Simulation summary

According to r2SCAN, TaAu5 in C2/m (at 6 GPa) has a volume of 17.0 Å³/atom. According to MACE-MPA-0 (machine-learned potential), Ti2NbAl3 in P-6m2 has a volume of 16.8 Å³/atom. According to PBEsol, orthorhombic Li2CsAs in Pmmn has a volume of 26.1 Å³/atom. At the PET-OMat-S (machine-learned potential) level, orthorhombic CoIrMoW in Pmmm shows a volume of 14.1 Å³/atom. According to HSE06, Heusler InPd2Sc has a volume of 17.5 Å³/atom. According to BEEF-vdW, rhombohedral Al5N2P3 in R3m has a volume of 16.4 Å³/atom. According to r2SCAN, orthorhombic Ga5As4Bi in Imm2 has a volume of 24.4 Å³/atom. At the PET-OMat-S (machine-learned potential) level, trigonal NbHfZrN3 in P3m1 ((0001) in-plane biaxial strain of -2.25%) shows a volume of 11.4 Å³/atom. According to SevenNet-l3i5 (machine-learned potential), YCuSnS3 in P21/m has a volume of 22.0 Å³/atom. According to LDA, tetragonal CoZr2 in I4/mcm has a volume of 17.1 Å³/atom. Experimentally, it has a volume of 18.62 Å³/atom (diffraction). At the r2SCAN level, tetragonal MgCuCaSi2 in I-4m2 shows a volume of 18.4 Å³/atom. According to WC, tetragonal ZnMgSe2 in P-4m2 ((001) in-plane biaxial strain of +0.75%) has a volume of 25.1 Å³/atom.